Simulation summary

Compound & Space group & System & Theory & Volume [Å³ per atom] & lab value \\
\hline
Ba2UZnO6 & Fm-3m & +1.5% biaxial strain in the (001) plane & SevenNet-0 (machine-learned potential) & 15.5 & - \\
monoclinic Sr$_{12}$Si$_{3}$GeO$_{4}$ & Pm & uniaxial strain ε = +1.5% along [001] & PET-OMat-S (machine-learned potential) & 26.4 & - \\
Ca8Pd5AuZn2 & Fmm2 & Fmm2 order with 50% unlike pairs & DFT-r2SCAN & 24.3 & - \\
tetragonal AuCuSr$_{4}$As$_{2}$ & P4/mmm & P4/mmm-type order, 33% pairs of dissimilar atoms & DFT-PBEsol & 26.4 & - \\
monoclinic C$_{12}$H$_{16}$CdN$_{2}$S$_{8}$ & C2/m & under biaxial strain of -1.6% in the (010) plane & r²SCAN+D3(BJ) & 13.4 & - \\
rhombohedral Al$_{3}$GaBP$_{5}$ & R3m & under biaxial strain of +0.5% in the (10$\bar{1}$0) plane & DFT-PBEsol & 18.8 & - \\
orthorhombic Sn$_{4}$PdPtBa$_{2}$ & Amm2 & - & DFT-r2SCAN & 27.7 & - \\
cubic ScLiRb$_{2}$H$_{6}$ & Fm$\bar{3}$m & - & DFT-r2SCAN & 15.2 & - \\
monoclinic C$_{6}$H$_{4}$N$_{2}$Se & P2$_{1}$/c & at p = 6 GPa & r²SCAN+D3(BJ) & 9.5 & C6H4N2Se (P21/c) at ambient pressure: volume 12.63 Å³/atom (291 K, diffraction) \\
Ta5Nb3N8 & Amm2 & - & DFT-HSE06 & 10.5 & - \\
Y4CuO7 & C2/m & - & DFT-PBEsol & 12.6 & - \\
Au6Al & R-3 & at 5 GPa & DFT-PBEsol & 16.6 & - \\
NaLaNiCuAs2 & P-6m2 & -1.6% biaxial strain in the (0001) plane & DFT-r2SCAN & 19.9 & - \\
PbSn4HgSe6 & P2/m & - & DFT-r2SCAN & 27.0 & - \\
GeBi2 & Pbam & - & rev-vdW-DF2 & 32.9 & - \\
orthorhombic CdCu$_{2}$GeS$_{2}$Te$_{2}$ & Ama2 & under biaxial strain of +1.6% in the (100) plane & MACE-MPA-0 (machine-learned potential) & 25.1 & - \\